{"formula": "AlTaO4", "sg": "I41md", "case": "temperature: 300", "xc": "Boltzmann equation in r²SCAN", "isotropic average of the lattice thermal conductivity tensor at 300 K (Boltzmann transport, r2SCAN meta-GGA) [W/m-K]": 10.88, "κ_lat along the lowest-conductivity axis (T = 300 K, BTE, r²SCAN) [W/m-K]": 10.58, "lattice thermal conductivity anisotropy ratio κ_max/κ_min at 300 K (BTE, r2SCAN)": 1.04, "average phonon linewidth-to-frequency ratio at 300 K from the Boltzmann transport equation with r2SCAN [%]": 1.90, "relative coherence contribution to the lattice thermal conductivity at 300 K (BTE, r2SCAN) [%]": 4.44, "experiment": "AlTaO4 (C2/m): thermal conductivity 3.9 W/(m K) (polycrystal, 94.5% dense, 298 K, laser flash with DSC heat capacity)"}